{"compound": "CuSO4", "space_group": "Pban", "method": "r2SCAN+rVV10", "density-of-states mass md* for holes [m_0]": 8.1, "effective density of states in the valence band at 300 K [cm⁻³]": 5.8e+20, "splitting between the top valence band and the next same-spin band [eV]": 0.00}
{"compound": "Ti2Ni9Sb", "space_group": "P4/mmm", "method": "DFT-r2SCAN", "atomic volume [Å^3/atom]": 11.8}
{"compound": "Zr-Zn compound Zr5Zn", "space_group": "Cmmm, #65", "method": "DFT-r2SCAN", "mean Bader charge on zirconium atoms [e]": 0.26, "mean Bader charge on zinc atoms [e]": -1.32}
{"compound": "yttrium ruthenium germanide Y2Ru2Ge", "space_group": "C2/c, #15", "method": "DFT-r2SCAN", "reflectance at 450 nm [%]": 53, "reflectance at 550 nm [%]": 53, "reflectance at 633 nm [%]": 55, "reflectance at 650 nm [%]": 55}
{"compound": "scheelite-type MoRaO4", "method": "DFT-r2SCAN", "ΔE_hull [meV/atom]": 0.0, "cohesion energy [eV per atom]": 5.79, "density [g/cc]": 5.97, "E_form (SOC) [eV per atom]": -2.710}
{"compound": "Ca4LaZn5", "space_group": "P4/mmm", "method": "DFT-r2SCAN", "La 5d electron count per atom (filled states)": 2.9, "lanthanum 5d band centre (filled states only, Fermi level at zero) [eV]": -1.54, "La 4f electron count per atom (filled states)": 0.2, "lanthanum 4f band centre (filled states only, Fermi level at zero) [eV]": -0.87, "Zn 3d electron count per atom (filled states)": 10, "zinc 3d band centre (filled states only, Fermi level at zero) [eV]": -7.17}
{"compound": "potassium manganese selenide K2Mn3Se4", "space_group": "Ibam, #72", "method": "r2SCAN+rVV10", "formation enthalpy [eV per atom]": -1.18}
{"compound": "C26H22Bi2Br6S4", "space_group": "P-1", "method": "r2SCAN+rVV10 shifted to the HSE06 gap", "calculated absorption onset relative to the band gap [eV]": 0.02, "direct absorption onset at α = 10 μm⁻¹ [eV]": 2.76, "direct absorption coefficient at 589 nm [per μm]": 0.00, "theoretical maximum power conversion efficiency of a 0.5 μm thick solar cell from direct absorption [%]": 7.6}
{"compound": "cesium strontium titanium fluoride CsSrTiF6", "space_group": "Imma, #74", "method": "r2SCAN+U", "electron DOS mass mde [m_0]": 11, "300 K effective density of conduction-band states NC [cm⁻³]": 9e+20, "ΔE to next CB (same spin) [eV]": 0.12, "absolute energy difference between the majority- and minority-spin conduction band edges [eV]": 0.61, "mh* [m_0]": 39, "density-of-states mass md* for holes [m_0]": 14}
{"compound": "ZnMnHfS4", "space_group": "Imma", "method": "DFT-r2SCAN", "absolute local spin moment on Mn including SOC [μB]": 4.28}
{"compound": "CsAuSe2O8", "space_group": "C2/m, #12", "method": "DFT-r2SCAN", "ΔE_hull [meV/atom]": 0.0, "cohesion energy [eV per atom]": 3.45, "density [g/cc]": 4.98, "E_form (SOC) [eV per atom]": -0.804}
{"compound": "ScPt2Sn", "space_group": "Pmmn", "method": "DFT-r2SCAN", "Drude plasma frequency [eV]": 4.53, "root-mean-square Fermi velocity [×10⁵ m/s]": 5.35, "interconnect figure of merit ρλ [×10⁻¹⁶ Ω m²]": 13.8, "ωp,min [eV]": 3.25, "largest principal plasma frequency [eV]": 5.25, "ρ × λ (best axis) [×10⁻¹⁶ Ω m²]": 11.0}
{"compound": "Co-Pt compound CoPt3", "space_group": "P-6m2, #187", "method": "DFT-r2SCAN", "absorption cross section per unit volume of a small sphere in water from 400 to 700 nm [μm²/μm³]": 12, "absorption cross section per unit volume of a small sphere in water from 700 to 1350 nm [μm²/μm³]": 2.8}
{"compound": "sodium tantalum vanadium oxide NaTaVO5", "space_group": "C2/c, #15", "method": "r2SCAN+U shifted to the HSE06 gap", "long-wavelength limit of the optical refractive index n∞": 2.06, "optical dielectric constant": 4.23, "n at 589 nm": 2.18, "long-wavelength refractive-index anisotropy": 0.097, "Δn at 589 nm": 0.137, "direct absorption onset at α = 1 μm⁻¹ [eV]": 2.43}
{"compound": "K3Sr2PuO6", "space_group": "C2/m", "method": "r2SCAN+U", "formation enthalpy [eV per atom]": -2.63}
{"compound": "rubidium thallium manganese chloride RbTl2MnCl6", "space_group": "P21/c, #14", "method": "r2SCAN+U+rVV10", "atomic volume [Å^3/atom]": 28.7}
{"compound": "Li4O4C", "space_group": "Cm, #8", "method": "DFT-r2SCAN", "minimum carbon–oxygen bond distance d_min [Å]": 1.28, "minimum lithium–oxygen bond distance d_min [Å]": 1.83}
{"compound": "Y3Pd4Zn7", "space_group": "C2/m", "method": "DFT-r2SCAN", "reflectance at 450 nm [%]": 54, "reflectance at 550 nm [%]": 64, "reflectance at 633 nm [%]": 67, "reflectance at 650 nm [%]": 68}
{"compound": "potassium gadolinium palladium oxide KGdPdO3", "space_group": "C2/m, #12", "method": "DFT-r2SCAN", "K 3p electron count per atom (filled states)": 5.9, "potassium 3p band centre (filled states only, valence band top at zero) [eV]": -13.08, "Gd 5d electron count per atom (filled states)": 1.2, "gadolinium 5d band centre (filled states only, valence band top at zero) [eV]": -3.29, "Gd 4f electron count per atom (filled states)": 7.1, "gadolinium 4f band centre (filled states only, valence band top at zero) [eV]": -3.32}
{"compound": "W2BaTeO9", "space_group": "P21, #4", "method": "DFT-r2SCAN", "bulk modulus divided by modulus of rigidity": 1.81, "speed of longitudinal sound waves [km s⁻¹]": 3.98, "sound velocity vT (shear mode) [km s⁻¹]": 2.24, "mean sound velocity vm [km s⁻¹]": 2.50, "Debye characteristic temperature [K]": 307, "κ_min [W m-1 K-1]": 0.81}
{"compound": "Cs3(BH4)(B12H12)", "space_group": "P23", "method": "DFT-r2SCAN", "mean Bader charge on cesium atoms [e]": 0.90, "mean Bader charge on boron atoms [e]": 0.61, "mean Bader charge on hydrogen atoms [e]": -0.67}
{"compound": "lithium scandium titanium selenide Li3Sc3TiSe8", "space_group": "R-3m, #166", "method": "DFT-r2SCAN", "Sc 3d electron count per atom (filled states)": 1.6, "Ti 3d electron count per atom (filled states)": 2.5, "titanium 3d band centre (filled states only, valence band top at zero) [eV]": -2.66, "Se 4p electron count per atom (filled states)": 4.8, "selenium 4p band centre (filled states only, valence band top at zero) [eV]": -2.41}
{"compound": "Mn-Ir-Ga compound MnIr5Ga4", "space_group": "P4/mmm, #123", "method": "DFT-r2SCAN", "Mn 3d electron count per atom (filled states)": 5.5, "manganese 3d band centre (filled states only, Fermi level at zero) [eV]": -2.88, "Ir 5d electron count per atom (filled states)": 8.1, "iridium 5d band centre (filled states only, Fermi level at zero) [eV]": -3.46, "Ga 4s electron count per atom (filled states)": 1.0, "gallium 4s band centre (filled states only, Fermi level at zero) [eV]": -8.59}
{"compound": "potassium sodium selenide K3NaSe2", "space_group": "Ibam, #72", "method": "r2SCAN+rVV10", "electron DOS mass mde [m_0]": 0.29, "300 K effective density of conduction-band states NC [cm⁻³]": 4e+18, "spacing of the two lowest CBs [eV]": 1.43, "mh* [m_0]": 8.8, "density-of-states mass md* for holes [m_0]": 12, "effective density of states in the valence band at 300 K [cm⁻³]": 1.1e+21}
{"compound": "La2IrPd3In2", "space_group": "P3m1", "method": "DFT-r2SCAN", "real part ε1 of the complex permittivity for 633 nm light": -4.2, "imaginary permittivity ε″ at 633 nm": 12}
{"compound": "Nb13In2", "space_group": "P-1", "method": "DFT-r2SCAN", "Nb 4d electron count per atom (filled states)": 4.2, "niobium 4d band centre (filled states only, Fermi level at zero) [eV]": -1.71, "In 5s electron count per atom (filled states)": 1.0, "indium 5s band centre (filled states only, Fermi level at zero) [eV]": -6.50, "In 5p electron count per atom (filled states)": 2.3, "indium 5p band centre (filled states only, Fermi level at zero) [eV]": -2.73}
{"compound": "Rb3NaIrO6", "space_group": "R-3c", "method": "DFT-HSE06", "size of the largest magnetic moment inside any iridium atomic sphere [μB]": 0.46, "size of the largest magnetic moment inside any oxygen atomic sphere [μB]": 0.34}
{"compound": "InGeNbO6", "space_group": "P42nm, #102", "method": "DFT-r2SCAN", "shear modulus [GPa]": 100, "Young's modulus [GPa]": 260, "Poisson coefficient": 0.30, "density [g/cc]": 6.18, "inverse volume compressibility [GPa]": 216, "universal anisotropy factor AU": 1.3}
{"compound": "La2Te2S", "space_group": "Cmc21, #36", "method": "r2SCAN+rVV10", "single-crystal elastic constant C11 [GPa]": 85.5, "single-crystal elastic constant C12 [GPa]": 41.6, "single-crystal elastic constant C13 [GPa]": 37.4, "single-crystal elastic constant C22 [GPa]": 75.6, "single-crystal elastic constant C23 [GPa]": 41.9, "single-crystal elastic constant C33 [GPa]": 62.0}
{"compound": "barium strontium boride BaSrB12", "space_group": "Fm-3m, #225", "method": "DFT-r2SCAN", "shear modulus [GPa]": 130, "Young's modulus [GPa]": 304, "Poisson coefficient": 0.17, "density [g/cc]": 3.89, "inverse volume compressibility [GPa]": 151, "universal anisotropy factor AU": 0.62}
{"compound": "CuAgBa2Se2F2", "space_group": "P-4m2, #115", "method": "DFT-r2SCAN", "electron band mass [m_0]": 0.35}
{"compound": "vacancy-ordered double perovskite ZrCs2Cl6", "method": "r2SCAN+rVV10", "atomic volume [Å^3/atom]": 30.5, "lab value": "volume 31.31 Å³/atom (diffraction)"}